First-principles data

| crystal | space group | case | method | remark | result | experiment |
|---|---|---|---|---|---|---|
| Sr3PtCrO6 | C2/c, No. 15 | - | PBE+U | - | unit-cell edge length a 9.503 Å; b-axis lattice constant 9.804 Å; c 6.810 Å; β angle of the conventional unit cell 91.70 ° | - |
| SnSi3O8 | C2 | +3% uniaxial strain along [010] | GGA-PBEsol | - | mean atomic volume 16.1 Å3/atom | - |
| Mg2Cd2HgS5 | R3m, No. 160 | - | PET-MAD-S 1.6 (machine-learned potential) | - | formation energy from the elements -1.04 eV/atom | - |
| KLaSn2O6 | P4/mmm, No. 123 | +2% biaxial strain in the (110) plane | r2SCAN+rVV10 | - | mean atomic volume 13.6 Å3/atom | - |
| A-type La2O3 | - | +3% biaxial strain in the (0001) plane, other dimensions held | r²SCAN | - | elastic strain energy 28.73 meV/atom; average in-plane stress (tensile positive) 8.643 GPa | - |
| AlBNP | P-6m2 | -0.8% biaxial strain in the (0001) plane | HSE06@PBE | - | calculated lowest direct bandgap 1.512 eV | - |
| WSeTe | P-3m1, No. 164 | P-3m1 order with 14% unlike pairs | r²SCAN | doubtful: it includes the strain energy of another functional's geometry | E − E(P-6m2 order, 0% unlike pairs) -0.935 meV/atom | - |
| ordered Mg0.375Zn0.625O | P3m1, No. 156 | P3m1 order with 25% unlike pairs | GGA-PBEsol | - | unit-cell edge length a 3.257 Å; c 20.66 Å; ρ 4.618 g/cc; mean NN distance 1.973 Å | - |
| Hf2TiCrN4 | P2/m, No. 10 | +3% biaxial strain in the (100) plane | GGA-PBE | - | unit-cell edge length a 5.178 Å; b-axis lattice constant 3.234 Å; c 5.560 Å; ρ 9.799 g/cc; mean NN distance 2.204 Å; shortest center-to-vertex distance in the Hf coordination polyhedron 2.233 Å | - |
| wurtz-stannite Li2CdSnS4 | - | +3% biaxial strain in the (010) plane | GGA-PBE | - | mean atomic volume 24.2 Å3/atom | unstrained Li2CdSnS4 (Pmn21): volume 22.48 Å³/atom (296 K, diffraction) |
| WO3 | Cmcm | +2.4% uniaxial strain along [001] | PBE0@PBE | - | calculated band gap 3.29 eV | unstrained WO3 (P21/c): band gap 2.7 eV (indirect) |
| ordered KCl0.6Br0.4 | R-3m, No. 166 | +2.4% shear strain between [0001] and [11-20] | WC | - | calculated band gap 4.74 eV | - |